Computed values

Calculations on monoclinic Na2ZnSiO4 (sodium zinc orthosilicate) [Pc] with r2SCANh yield a volume per atom of 12.4 Å^3/atom. Experiment gives it a volume of 12.51 Å³/atom (diffraction). With r2SCAN+rVV10, we obtain for monoclinic GaHo3Te2 [C2/m] a rigidity modulus of 38 GPa and a Young's modulus (Y) of 94 GPa. With r²SCAN, we obtain for the (101) surface of orthorhombic Fe3B [Pnma] a γ_surf of 2.67 J/m^2. Calculations on monoclinic NiLi2O2F [C2/m] (temperature: 300, grain: 50) with Boltzmann equation in r2SCAN+U (remark: without scattering by spins) yield a κ_l,avg (300 K, phonon BTE, r2SCAN+U) of 9.65 W/(m·K), a κ_lat along the lowest-conductivity axis (T = 300 K, BTE, r²SCAN+U) of 3.97 W/(m·K), a κ_L,max/κ_L,min at 300 K from the r²SCAN+U phonon BTE of 4.11 and an average κ_lat (r2SCAN+U, 300 K, grain size 50 nm) of 7.2 W/(m·K). With HSE, we obtain for triclinic Al3GaO6 [P-1] a formation energy from the elements of -2.84 eV atom⁻¹. Calculations on tetragonal Ti4ScN5 (001) [I4/m] with r²SCAN yield a work function Φ of 2.54 eV. Calculations on rhombohedral Zr7Sr2O16 [R-3] with PBE0 yield a formation energy from the elements of -3.56 eV atom⁻¹. Calculations on monoclinic Ni2LiH3P4O14 [Cc] with r2SCAN+U yield a formation energy from the elements of -2.08 eV atom⁻¹. With HSE, we obtain for tetragonal SnCd2GeP4 [I-4] a calculated band gap of 1.40 eV. Calculations on cubic HgMg3Te4 [P-43m] with HSEsol yield a calculated band gap of 1.97 eV. Calculations on Sc5MgIn2 [P4/mmm] with r²SCAN yield a volumetric mass density of 4.34 g/cm3, an E_compound − E_competing phases of 39 meV/atom, a cohesive energy per atom of 3.66 eV atom⁻¹ and an electronic density of states at the Fermi level N(E_F) of 0.60 per eV per atom. Calculations on tetragonal Ga4RhLaGe2 [P4/mmm] with isotropic Eliashberg theory in r2SCAN yield a superconducting transition temperature from isotropic Eliashberg theory of 2.5 K. Calculations on α-quartz beryllium difluoride [P3_121] with HSE06 with spin-orbit coupling yield an energy gap E_g from HSE06 with spin-orbit interaction of 10.77 eV. Calculations on orthorhombic In4Mg4Nd3 [Immm] with anisotropic Eliashberg theory in r2SCAN yield a T_c (anisotropic Eliashberg, r2SCAN, any SOC correction included) of 0.0 K. With r²SCAN, we obtain for BiSbTe3 [Pnma] a magnetization M of 0.00 μB per atom. With HSE, we obtain for rhombohedral Al4C3 [R-3m] a calculated direct gap E_g^dir of 2.89 eV.